Calculated properties

formula & space group & system & observed & method & computed energy gap [eV] \\
\hline
orthorhombic WMoN2 & Pmma & uniaxial [010] strain of +3%, laterally clamped & - & LDA & 0.00 \\
hexagonal indium(III) arsenide (InAs) & P63/mmc & - & InAs (F-43m): band gap = 0.35 eV (300 K) & HSE06 & 0.00 \\
trigonal Mg6S3Te2Se & P31m & - & - & PBE & 1.95 \\
GeTe & - & sheet & - & PBEsol & 0.63 \\
Ta5VN6 & P-6 & +0.5% uniaxial strain along [1-100] & - & rev-vdW-DF2 & 0.00 \\
CdI2-type tin(IV) selenide & - & under biaxial strain of +1.5% in the (0001) plane & unstrained SnSe2 (1T layered hexagonal (trigonal), P-3m1): band gap = 1.0 eV (optical absorption) & GW (G0W0@PBE) & 0.53 \\
4H-zinc sulphide & - & under biaxial strain of -0.8% in the (0001) plane & unstrained ZnS (4H, P63mc): band gap = 3.85 eV & r²SCAN+rVV10 & 2.56 \\
rhombohedral Ga2AsBr & R3m & ε_biax = +1% in the (0001) plane, all other strains zero & - & r²SCAN & 1.37 \\
Mg4SnSiO8 & F-43m & +1.5% biaxial strain in the (001) plane & - & PBE0@PBE & 5.36 \\
nickel (Ni) & - & pressure: 12 GPa & Ni (Fm-3m) at ambient pressure: band gap = 0 eV (a metal, no gap) & r²SCAN & 0.00 \\
tetragonal CaPb3Se2S2 & P4/mmm & - & - & LDA & 0.21 \\
orthorhombic silver nitrite (AgNO2) & Imm2 & - & - & GW (G0W0@PBE) & 3.03 \\